{"compound": "Ge1 O4 Sn1", "space_group": "#109", "system": "antimony incorporated on the tin sublattice, with 25% antimony", "method": "PBE", "lattice constant a [Å]": 6.643, "lattice constant c [Å]": 6.198, "mean distance from the doped site to its 6 nearest neighbours [Å]": 2.052, "change in volume per atom [%]": 1.590}
{"compound": "Ba3 Cd2 Sb4", "space_group": "#12", "method": "PBE", "lattice constant a [Å]": 18.14, "lattice constant b [Å]": 4.921, "lattice constant c [Å]": 7.841, "density [g/cm³]": 5.750, "mean distance to the nearest neighbour [Å]": 3.138, "β of the conventional cell [°]": 112.0, "measured": "a = 17.835, b = 4.867, c = 7.684 Å (120 K, X-ray diffraction, on the paper's own axes)"}
{"compound": "rock-salt yttrium bismuthide", "method": "PBEsol", "lattice constant a [Å]": 6.238, "density [g/cm³]": 8.152, "mean distance to the nearest neighbour [Å]": 3.119, "shortest distance between two atoms [Å]": 3.119, "measured": "a = 6.256 Å (NaCl type)"}
{"compound": "As1 P1 Ta1", "space_group": "#12", "method": "r²SCAN", "lattice constant a [Å]": 9.162, "lattice constant b [Å]": 3.378, "lattice constant c [Å]": 7.617, "density [g/cm³]": 9.384, "mean distance to the nearest neighbour [Å]": 2.494, "β of the conventional cell [°]": 120.5}
{"compound": "alpha-Si3N4", "space_group": "P31c", "system": "Ga substituting for Si (site 1 of 2), 1 in 12", "method": "PBEsol", "lattice constant a [Å]": 7.848, "lattice constant c [Å]": 5.654, "mean distance from the doped site to its 4 nearest neighbours [Å]": 1.878, "change in volume per atom [%]": 2.108}
{"compound": "Al2AsP", "space_group": "Cm", "method": "PBEsol", "lattice constant a [Å]": 6.826, "lattice constant b [Å]": 3.941, "lattice constant c [Å]": 6.829, "density [g/cm³]": 3.065, "mean distance to the nearest neighbour [Å]": 2.393, "mean distance from P to its 4 nearest neighbours [Å]": 2.390}
{"compound": "LiZrSiP", "space_group": "P4/nmm", "method": "LDA", "lattice constant a [Å]": 3.531, "lattice constant c [Å]": 9.605, "density [g/cm³]": 4.359, "mean distance to the nearest neighbour [Å]": 2.517, "shortest distance between two atoms [Å]": 2.448}
{"compound": "As1 In4 N3", "space_group": "#8", "method": "PBEsol", "lattice constant a [Å]": 13.79, "lattice constant b [Å]": 3.676, "lattice constant c [Å]": 6.461, "density [g/cm³]": 6.574, "mean distance to the nearest neighbour [Å]": 2.228, "β of the conventional cell [°]": 117.3}
{"compound": "Al1 N3 Sc2", "space_group": "#71", "method": "PBEsol", "lattice constant a [Å]": 3.061, "lattice constant b [Å]": 4.419, "lattice constant c [Å]": 9.157}
{"compound": "As1 Ga2 In1 Sb2", "space_group": "#156", "system": "tellurium incorporated on the antimony sublattice (next to 1 Ga and 3 In), site fraction 1/8", "method": "PBEsol", "lattice constant a [Å]": 4.329, "lattice constant c [Å]": 10.68, "mean distance from the doped site to its 4 nearest neighbours [Å]": 2.823, "change in volume per atom [%]": 1.119}
{"compound": "As1 Ga4 In2 P5", "space_group": "#1", "system": "tin incorporated on the indium sublattice (next to 1 As and 3 P), site fraction 1/4", "method": "PBEsol", "lattice constant a [Å]": 4.016, "lattice constant b [Å]": 6.510, "lattice constant c [Å]": 10.45, "mean distance from the doped site to its 4 nearest neighbours [Å]": 2.539, "change in volume per atom [%]": 0.753}
{"compound": "zinc-blende gallium antimonide", "method": "PBE", "lattice constant a [Å]": 6.214, "density [g/cm³]": 5.300, "mean distance to the nearest neighbour [Å]": 2.691, "shortest distance between two atoms [Å]": 2.691, "measured": "a = 6.096 Å (zincblende, 298 K), density = 5610 kg/m³ (zincblende, 298 K)"}
{"compound": "Cd1 Cu2 La2", "space_group": "#65", "method": "PBE", "lattice constant a [Å]": 4.330, "lattice constant b [Å]": 14.82, "lattice constant c [Å]": 3.853, "density [g/cm³]": 6.951, "mean distance to the nearest neighbour [Å]": 2.862, "shortest distance between two atoms [Å]": 2.568}
{"compound": "Mg3 S2 Se1", "space_group": "#12", "system": "arsenic incorporated on the sulfur sublattice, in-plane biaxial strain of +2%, (11-20) orientation (pseudocubic {110}), 1-in-8 substitution", "method": "LDA", "lattice constant a [Å]": 6.523, "lattice constant b [Å]": 3.658, "lattice constant c [Å]": 9.226, "mean distance from the doped site to its 6 nearest neighbours [Å]": 2.657, "change in volume per atom [%]": 0.143}
{"compound": "A15 Mo3Si", "space_group": "Pm-3n", "system": "W substituting for Mo, 16.7% W", "method": "PBEsol", "lattice constant a [Å]": 4.865, "mean distance from the doped site to its 14 nearest neighbours [Å]": 2.826, "change in volume per atom [%]": 0.416}
{"compound": "monoclinic Cr5Te8", "method": "PBEsol", "lattice constant a [Å]": 11.88, "lattice constant b [Å]": 7.752, "lattice constant c [Å]": 8.900}